Computed values

trigonal Ti₅Mn₄ (P3̄m1, #164); DFT-r2SCAN; logarithmic volume derivative of the magnetic moment: 2.80; bulk modulus B: 79.1 GPa
tetragonal CrFe₂Ru (P4/mmm, #123); DFT-r2SCAN; logarithmic volume derivative of the magnetic moment: 1.28; bulk modulus B: 148 GPa
cubic Ti₃SiN₄ (Pm3̄m, #221); DFT-r2SCAN; logarithmic volume derivative of the magnetic moment: 10.7; bulk modulus B: 248 GPa
monoclinic FePO₄ (P2₁/c, #14); r²SCAN+U; logarithmic volume derivative of the magnetic moment: 0.03; bulk modulus B: 47.1 GPa [expt.: FePO4 (P3121): bulk modulus 24.2 GPa (high-pressure neutron powder diffraction)]